DFT results

With HSE06 with spin-orbit coupling where it matters, averaged at 300 K, over all directions, we obtain for ZnAlPSe (R3m) a HSE06 mean hole effective mass m_h* of 0.70 m_0.

With r2SCAN, for the best-conducting or the mean polarisation, we obtain for VCu (P4/nmm) (remark: above a zero of ε1 at 0.78 eV that is too damped to count) a lowest plasmon energy for the most conductive or the average polarisation of 14.67 eV.

With r2SCAN+rVV10, we obtain for the (100) face of Pd8Ge (I4/mmm) a WF of 4.94 eV.

Calculations on ScInTe3 (R3m) (temperature: 300, grain: 1) with r2SCAN+rVV10 yield a lattice contribution to the c-axis thermal conductivity at 300 K from Boltzmann transport theory at the r2SCAN level of 1.47 W/m-K.

Calculations on Sr3Cu2O5 (Immm) with Boltzmann equation in r2SCAN+U (remark: without scattering by spins) yield a lattice thermal conductivity anisotropy κ_max/κ_min at 300 K (r2SCAN+U, BTE) of 1.51, a r2SCAN+U BTE phonon thermal conductivity κ_ph in the direction of poorest heat conduction at 300 K of 6.19 W/m-K and an isotropically averaged lattice contribution to the thermal conductivity at 300 K (DFT+U, r2SCAN functional) of 7.40 W/m-K.

With DD-RSH-CAM with spin-orbit coupling, we obtain for GaAlSb2 (R3m) a theoretical VBM–CBM gap of 0.94 eV.

With DFT (PBEsol), we obtain for MgHf4N5 (I4/m) a density of 12.00 g/cm3, an energy relative to competing phases of 11 meV/atom and a DOS(E_F) of 0.20 per eV per atom.

With r2SCANh, we obtain for Ga4GeSb2Se (I-42m) a theoretical direct band gap of 0.79 eV, a density of 5.35 g/cm3 and an energy relative to competing phases of 28 meV/atom.

With HSE06, on the structure from r2SCAN+U, we obtain for NaCu(SO4)F (C2/c) an optical dielectric constant ε_∞ calculated with HSE06 of 2.56.

Calculations on α-AgGaO2 (R-3m) with HSE06 hybrid DFT yield a theoretical direct band gap of 3.42 eV and a theoretical E_gap with SO coupling of 2.01 eV. Measurements on AgGaO2 (R-3m) find an optical gap of 2.4 eV (powder, optical onset). Measurements on AgGaO2 (β, cristobalite structure, Pna21) find a band gap of 2.18 eV.

With r2SCAN meta-GGA, we obtain for Zn4Te3S (Pmn2_1) a V/N of 26.1 A^3/atom.

With r2SCAN+rVV10, we obtain for Ge8Te7Se (R3m) a V/N of 26.8 A^3/atom.